Computed values

[rev-vdW-DF2] GeC (space group Pmma): electronic DOS in a window of about ±0.2 eV centered on the Fermi energy = 0.182 states/eV per atom
[PBE] PbCdS2 (space group No. 156): a = 4.253 Å, c-axis length = 7.840 Å, density ρ = 5.188 g/cm³, mean distance to the closest neighbouring atom = 2.640 Å
[r2SCAN] Na6ZnSn2 (space group No. 12), -0.8% equibiaxial strain in (010): cell volume per atom = 27 Å3/atom [experiment: unstrained Na6ZnSn2 (C2/m): volume 28.26 Å³/atom (293 K, diffraction)]
[PBEsol] Pt2Co2GeSi3 (space group No. 6): cell volume per atom = 13 Å3/atom